compound & space group & functional & ΔHf [eV atom⁻¹] & experiment \\
\hline
Sc2CF2 & P63mc, #186 & r²SCAN+rVV10 & -2.72 & - \\
AgHgSI & Pmma, #51 & HSE06+D3 & -0.27 & - \\
Fe2OCl4 & Amm2, #38 & r²SCAN+U & -1.09 & - \\
Mn2GeSiTe6 & P31m, #157 & DFT (r2SCAN) & -0.28 & - \\
NaOH (sodium hydroxide) & P21/c, #14 & DFT (r2SCAN) & -1.44 & NaOH (rhombic, Cmcm): formation enthalpy -425 kJ/mol, or -1.47 eV/atom (298 K) \\
Y2Ni2Al & Immm, #71 & DFT (r2SCAN) & -0.52 & - \\
PbBeF4 & P21/m & r²SCAN+rVV10 & -3.07 & - \\
Cr3Se4 & C2/m & DFT (PBE) & -0.50 & - \\
C15 LaRh2 & Fd-3m & DFT (r2SCAN) & -0.73 & - \\
ScTi4C4N & I4/mmm, #139 & DFT (r2SCAN) & -1.18 & - \\
ordered MnSe0.4S0.6 & R3m, #160 & hybrid DFT (HSE06) & -1.15 & - \\
FeNiGe & Pnma, #62 & DFT (r2SCAN) & -0.11 & - \\
ZnMoO4 (zinc molybdate) & P-43m, #215 & r²SCAN+D4 & -1.95 & ZnMoO4 (P-1): formation enthalpy -1139.7 kJ/mol \\
ordered Sn0.5Ge0.5Te & Pm, #6 & r²SCAN+rVV10 & -0.14 & - \\
SiB2O5 & C2, #5 & DFT (PBE) & -2.52 & - \\
ZrMoPd6 & I41/amd & DFT (r2SCAN) & -0.43 & - \\
KCuTe & P63/mmc, #194 & DFT (r2SCAN) & -0.71 & - \\
K2CoPdF6 & P4/m, #83 & r²SCAN+U & -2.41 & - \\
RaCu2S2 & Fmmm, #69 & DFT (r2SCAN) & -1.01 & - \\
Sr3Os2Tc2O12 & C2 & DFT (r2SCAN) & -2.05 & - \\
RbFeO2 & P6322 & r²SCAN+U & -1.70 & - \\
SnTe (tin telluride) & R3m, #160 & optB86b-vdW & -0.30 & SnTe (cubic, Fm-3m): formation enthalpy -61 kJ/mol, or -0.316 eV/atom \\
B8 manganese(II) oxide & - & r²SCAN+U & -1.87 & MnO (Fm-3m): formation enthalpy -385.2 kJ/mol (powder, tabulated thermochemical value) \\
K4BaI5 & P4/nmm, #129 & DFT (r2SCAN) & -1.67 & - \\